{"compound": "HfZrN2O", "space_group": "I4mm, No. 107", "system": "[110] axis strained uniaxially by +1.5%", "method": "HSE", "computed bandgap [eV]": 2.48}
{"compound": "In2Ga3P3As2", "space_group": "R3m", "method": "rev-vdW-DF2", "mean atomic volume [Å3/atom]": 24.3}
{"compound": "NaAg4Cl5", "space_group": "I4/mmm, No. 139", "system": "[001] axis strained uniaxially by -0.75%", "method": "GFN1-xTB (tight binding)", "energy difference ΔE with respect to the unstrained lattice [meV per atom]": 0.300, "longitudinal stress in uniaxial tension (+) or compression (−) [GPa]": -0.602}
{"compound": "ordered Mg0.8Zn0.2O", "space_group": "R-3m, No. 166", "system": "(0001) biaxial strain, ε = -1.6%", "method": "r²SCAN", "energy difference ΔE with respect to the unstrained lattice [meV per atom]": 6.629, "avg. in-plane stress (+ = tension) [GPa]": -6.991}
{"compound": "Eu4Sb2O", "space_group": "I4/mmm", "method": "r²SCAN", "density of electronic states g(E) within roughly 0.2 eV on either side of the Fermi level [states/eV per atom]": 0.425, "spin polarization near the Fermi level [%]": 99.34, "largest single-site spin moment (m_max) [μB]": 6.585}
{"compound": "Zr2Pt2GaSb", "space_group": "I-42d, No. 122", "method": "GGA-PBEsol", "remark": "doubtful", "direction-averaged optical dielectric constant": 17.63, "orientation-averaged phonon thermal conductivity at 300 K [W/mK]": 12.51, "in-plane (⊥ c) lattice thermal conductivity at 300 K [W/mK]": 12.45, "lattice thermal conductivity κL along c at 300 K [W/mK]": 12.62, "Tr(κL)/3 at 300 K with zero isotopic mass variance [W/mK]": 12.74, "zero-frequency electronic refractive index (directional average)": 4.199}
{"compound": "CuScS2", "space_group": "I-42d, No. 122", "system": "shear strain of +2.25% between the [001] and [110] directions", "method": "AM05+U", "computed minimum direct band gap [eV]": 1.939, "experimental value": "unstrained CuScS2 (P3m1): smallest direct gap = 2.3 eV (optical absorption)"}
{"compound": "NiAg8", "space_group": "I4/mmm", "method": "DFT-LDA", "density of electronic states g(E) within roughly 0.2 eV on either side of the Fermi level [states/eV per atom]": 0.342}
{"compound": "half-Heusler MgPtSb", "system": "(110) biaxial strain, ε = +0.5%", "method": "PET-OMat-S (machine-learned potential)", "mean atomic volume [Å3/atom]": 21.5}
{"compound": "MgCdZn4Te6", "space_group": "Pmm2, No. 25", "method": "r²SCAN", "orientationally averaged effective hole mass (harmonic average) [m₀]": 0.288}
{"compound": "ordered Zn0.75Hg0.25S0.5Se0.5", "space_group": "C2, No. 5", "method": "GGA-PBEsol", "electron effective mass [m₀]": 0.09}
{"compound": "Sr4CdS5", "space_group": "I4/mmm, No. 139", "method": "GGA-PBEsol", "elastic modulus C13 [GPa]": 23.85, "elastic modulus C33 [GPa]": 122.4, "elastic modulus C44 [GPa]": 24.43, "Poisson's ratio (Hill)": 0.252, "polycrystalline P-wave velocity [km/s]": 4.932, "transverse sound velocity vt of the polycrystalline aggregate [km/s]": 2.839}
{"compound": "zincblende MgSe", "system": "(111) biaxial strain, ε = +1.2%", "method": "r2SCAN+D3(BJ)", "energy difference ΔE with respect to the unstrained lattice [meV per atom]": 2.139, "avg. in-plane stress (+ = tension) [GPa]": 1.093}
{"compound": "hcp Al", "system": "uniaxial ε_[0001] = +1.6%, ε⊥ = 0", "method": "EAM (force field)", "energy difference ΔE with respect to the unstrained lattice [meV per atom]": 1.037, "longitudinal stress in uniaxial tension (+) or compression (−) [GPa]": 1.287}
{"compound": "ordered VW0.5Mo0.5Si2", "space_group": "Pmm2, No. 25", "method": "MACE-MPA-0 (machine-learned potential)", "mean atomic volume [Å3/atom]": 13.8}
{"compound": "TaNb5S6", "space_group": "P-31m, No. 162", "system": "(0001) biaxial strain, ε = +3%", "method": "TM", "remark": "doubtful", "energy difference ΔE with respect to the unstrained lattice [meV per atom]": 23.09}
{"compound": "ordered Sr0.5Ca0.5PbTe0.5Se0.5S", "space_group": "Pm, No. 6", "method": "GW (G0W0@r2SCAN)", "computed bandgap [eV]": 2.40}
{"compound": "Zr6RhNi", "space_group": "Pm-3, No. 200", "method": "MACE-MPA-0 (machine-learned potential)", "mean atomic volume [Å3/atom]": 19.9}
{"compound": "Ti3Sn2S5Se5", "space_group": "P3m1", "system": "at 2 GPa", "method": "DFT-LDA", "density of electronic states g(E) within roughly 0.4 eV on either side of the Fermi level [states/eV per atom]": 0.290}
{"compound": "AlTaO4", "space_group": "F-43m, No. 216", "method": "PET-OMAD-S (machine-learned potential)", "remark": "without LO-TO splitting", "highest Γ-point phonon frequency [cm-1]": 1047}
{"compound": "KAgC2", "space_group": "P4/mmm", "method": "HSE", "lowest q = 0 optical phonon frequency ν_opt (minus sign if imaginary) [cm-1]": 66.75}
{"compound": "Hf2VIrO8", "space_group": "Cmm2, No. 35", "method": "PET-MAD-S 1.6 (machine-learned potential)", "lowest q = 0 optical phonon frequency ν_opt (minus sign if imaginary) [cm-1]": 74.17}
{"compound": "Zr2TiSn", "space_group": "P4/mmm, No. 123", "method": "SevenNet-l3i5 (machine-learned potential)", "mean atomic volume [Å3/atom]": 21.1}
{"compound": "Cd2Si2P3Sb", "space_group": "C2", "method": "r²SCAN", "a-axis length [Å]": 12.18, "lattice parameter b [Å]": 5.809, "lattice parameter c [Å]": 5.922, "mass density [g/cm³]": 4.425, "mean nearest-neighbour (NN) spacing [Å]": 2.372, "β (conventional cell) [°]": 117.4}